Calculated properties

At the r²SCAN level, Sn2Ge9Si in P3m1 shows a lattice constant a of 4.109 Å, a lattice constant c of 20.16 Å, a density of 5.179 g/cm³ and a mean distance to the nearest neighbour of 2.472 Å.
At the HSE06 level, Sc2AlN3 (scandium aluminum nitride) in I4/mmm (+1.5% uniaxial strain along [001]) shows a lattice constant a of 3.099 Å, a lattice constant c of 13.18 Å, a density of 4.169 g/cm³, a mean distance to the nearest neighbour of 2.112 Å, a shortest distance from Al to its first shell of neighbours of 2.094 Å and a longest distance from Al to its first shell of neighbours of 2.191 Å.
According to r²SCAN, the Sr-Ca-Mg-Ga compound SrCa3Mg6Ga2 in R3m has a lattice constant a of 6.067 Å, a lattice constant c of 29.86 Å, a density of 2.581 g/cm³ and a mean distance to the nearest neighbour of 3.185 Å.
According to r²SCAN, AlB2N2P in I-4m2 (-3% uniaxial strain along [110]) has a lattice constant a of 2.948 Å, a lattice constant c of 12.73 Å, a density of 3.231 g/cm³, a mean distance to the nearest neighbour of 1.763 Å, a shortest distance from B to its first shell of neighbours of 1.706 Å and a longest distance from B to its first shell of neighbours of 1.899 Å.
According to r²SCAN, the Pt-Ag-Ga compound Pt2AgGa in P4/mmm has a lattice constant a of 2.893 Å, a lattice constant c of 7.355 Å, a density of 15.31 g/cm³ and a mean distance to the nearest neighbour of 2.676 Å.
At the r²SCAN level, 2H-CuAlO2 in P63/mmc (at 12 GPa) shows a lattice constant a of 2.775 Å, a lattice constant c of 11.20 Å, a density of 5.447 g/cm³, a mean distance to the nearest neighbour of 1.846 Å, a shortest distance from Al to its first shell of neighbours of 1.869 Å and a longest distance from Al to its first shell of neighbours of 1.869 Å. Measurements on CuAlO2 (P63/mmc) at ambient pressure find a = 2.858, c = 11.293 Å (diffraction). Measurements on CuAlO2 (rhombohedral, R-3m) at ambient pressure find a density of 5.104 g/cm³ (X-ray).
According to r²SCAN, MgCdTe2 in P-4m2 (at 0.5 GPa) has a lattice constant a of 4.592 Å, a lattice constant c of 6.456 Å, a density of 4.780 g/cm³, a mean distance to the nearest neighbour of 2.795 Å, a shortest distance from Mg to its first shell of neighbours of 2.783 Å and a longest distance from Mg to its first shell of neighbours of 2.783 Å.
At the r2SCAN+D3(BJ) level, BiSbSe2Te in P2_1/m shows a lattice constant a of 7.247 Å, a lattice constant b of 4.168 Å, a lattice constant c of 10.23 Å, a density of 6.808 g/cm³, a mean distance to the nearest neighbour of 2.822 Å and a β of the conventional cell of 103.4 °.
At the r²SCAN level, In3GaS3Se3 in R3 shows a lattice constant a of 6.660 Å, a lattice constant c of 17.94 Å, a density of 5.403 g/cm³, a mean distance to the nearest neighbour of 2.567 Å, a shortest distance from Se to its first shell of neighbours of 2.646 Å and a longest distance from Se to its first shell of neighbours of 2.819 Å.
At the HSE06 level, orthorhombic WO3 in Pbcn (at 9 GPa) shows a lattice constant a of 7.161 Å, a lattice constant b of 7.477 Å, a lattice constant c of 7.249 Å, a density of 7.935 g/cm³ and a change in volume of -12.13 %. As measured, WO3 (rhombic, Pbcn) at ambient pressure has a density of 7.16 g/cm³.
At the GGA-PBEsol level, MnGe4 (manganese germanide) in Im-3m shows a lattice constant a of 5.624 Å, a density of 6.449 g/cm³ and a mean distance to the nearest neighbour of 2.435 Å.
At the r²SCAN level, Cs3LaSc2S6 (cesium lanthanum scandium sulfide) in Cm shows a lattice constant a of 6.966 Å, a lattice constant b of 12.06 Å, a lattice constant c of 8.399 Å, a density of 4.017 g/cm³, a mean distance to the nearest neighbour of 2.848 Å and a β of the conventional cell of 106.1 °.
According to r²SCAN, KRb2VO4 (potassium rubidium vanadium oxide) in I-42m (at 2.5 GPa) has a lattice constant a of 6.737 Å, a lattice constant c of 6.763 Å, a density of 3.516 g/cm³ and a mean distance to the nearest neighbour of 2.085 Å.
At the HSE06 level, GaIn2AsP2 in I-4m2 shows a lattice constant a of 4.106 Å, a lattice constant c of 17.58 Å, a density of 4.889 g/cm³, a mean distance to the nearest neighbour of 2.494 Å and a mean distance from In to its 4 nearest neighbours of 2.576 Å.
At the r²SCAN level, Hf3Ti2In in Cmmm shows a lattice constant a of 4.347 Å, a lattice constant b of 13.33 Å, a lattice constant c of 4.219 Å, a density of 10.14 g/cm³, a mean distance to the nearest neighbour of 2.989 Å and a shortest distance from Ti to its first shell of neighbours of 2.969 Å.
At the r²SCAN level, Sc3In3GaN7 in R3m (-1% biaxial strain in the (0001) plane) shows a lattice constant a of 3.176 Å, a lattice constant c of 55.06 Å, a density of 6.704 g/cm³, a mean distance to the nearest neighbour of 2.237 Å, a shortest distance from Ga to its first shell of neighbours of 2.172 Å and a longest distance from Ga to its first shell of neighbours of 2.174 Å.
According to r²SCAN, HfSn2GeO8 in Cmm2 has a lattice constant a of 6.621 Å, a lattice constant b of 6.662 Å, a lattice constant c of 6.256 Å, a density of 7.420 g/cm³ and a mean distance to the nearest neighbour of 1.968 Å.
At the GGA-PBEsol level, rhombohedral TiBaO3 in R3m shows a lattice constant a of 5.635 Å, a lattice constant c of 6.923 Å, a density of 6.102 g/cm³ and a mean distance to the nearest neighbour of 2.064 Å. When it is measured, a = 5.654, c = 6.953 Å (diffraction). When TiBaO3 (P4mm) is measured, the density is 6.02 g/cm³ (300 K).
At the HSE06 level, K3OBr in P4/mbm shows a lattice constant a of 7.370 Å, a lattice constant c of 5.253 Å, a density of 2.481 g/cm³ and a mean distance to the nearest neighbour of 2.799 Å.
At the r²SCAN level, Li7TaO6 (lithium tantalum oxide) in R3 (+1.2% biaxial strain in the (0001) plane) shows a lattice constant a of 5.582 Å, a lattice constant c of 14.46 Å, a density of 4.157 g/cm³, a mean distance to the nearest neighbour of 1.935 Å, a shortest distance from Ta to its first shell of neighbours of 1.985 Å and a longest distance from Ta to its first shell of neighbours of 2.034 Å.
According to r2SCAN+D3(BJ), V2Te (vanadium telluride) in P4/nmm has a lattice constant a of 3.217 Å, a lattice constant c of 10.34 Å, a density of 7.122 g/cm³, a mean distance to the nearest neighbour of 2.660 Å and a mean distance from Te to its 5 nearest neighbours of 2.767 Å.
At the r²SCAN level, K2AlH5 in P4/mmm shows a lattice constant a of 5.838 Å, a lattice constant c of 3.616 Å, a density of 1.485 g/cm³ and a mean distance to the nearest neighbour of 1.999 Å.
At the r²SCAN level, cubic BN (+0.5% biaxial strain in the (111) plane) shows a lattice constant a of 3.624 Å, a density of 3.462 g/cm³, a mean distance to the nearest neighbour of 1.564 Å, a shortest distance from N to its first shell of neighbours of 1.564 Å, a longest distance from N to its first shell of neighbours of 1.571 Å and a strain normal to the (111) plane of -0.079 %. Experiment gives unstrained BN (cubic, zincblende, F-43m) a density of 3.48 g/cm³ (theoretical density). Experiment gives unstrained BN (zincblende, F-43m) a = 3.615 Å (298 K).
According to r²SCAN, In2GaAl2As5 (indium gallium aluminum arsenide) in Imm2 has a lattice constant a of 4.126 Å, a lattice constant b of 4.130 Å, a lattice constant c of 29.29 Å, a density of 4.844 g/cm³ and a mean distance to the nearest neighbour of 2.502 Å.